| compound | symmetry | system | method | remark | maximum local spin moment [Bohr magnetons] | experiment |
|---|---|---|---|---|---|---|
| LiFeMoO4Cl | P21/m, No. 11 | - | r2SCAN+rVV10 | - | 3.473 | - |
| FeSO4F | C2/c | - | HLE16 | not the ground state | 4.113 | ordered moment = 4.32 μB (for Fe, at 2 K, by neutron diffraction) |
| Cs2RuCl6 | Fm-3m | Rb substituting for Cs, 1 in 8 | r2SCAN+rVV10 | doubtful: the cells may be in different spin or electronic states, so their differences needn't come from the stated change | 1.454 | - |
| FeIn2Se4 | I-4, No. 82 | - | r2SCAN meta-GGA | - | 3.441 | - |